Simulation summary

Formula; Symmetry; System; Functional; Result; lab value
MgGa2Se4; P-42m; -; MS2; calculated lowest direct bandgap 1.753 eV; MgGa2Se4 (defect chalcopyrite-like, tetragonal, I-4): band gap = 2.96 eV (powder, 300 K, UV-Vis-NIR diffuse reflectance)
K2TeO4; I4/mmm; -; r2SCAN+D3(BJ); calculated lowest direct bandgap 2.774 eV; -
AlBiSe3; C2/m; -; HSE06+D3(BJ); calculated lowest direct bandgap 1.717 eV; -
BAl3P3Sb; Amm2; -; hybrid DFT (HSE06); "calculated lowest direct bandgap 1.565 eV; orientationally averaged effective hole mass (harmonic average) 0.285 mₑ"; -
NaAgCdGeSe4; I-4; uniaxial [100] strain of -0.5%; DD-RSH-CAM; calculated lowest direct bandgap 2.343 eV; -
MgIn2Se4; I-42m; -; GAM; calculated lowest direct bandgap 1.011 eV; -
Rb2Li2SSe; P4mm; -; optB88-vdW; calculated lowest direct bandgap 2.641 eV; -
KScCdF6; P312; -; hybrid DFT (HSE06); calculated lowest direct bandgap 7.359 eV; -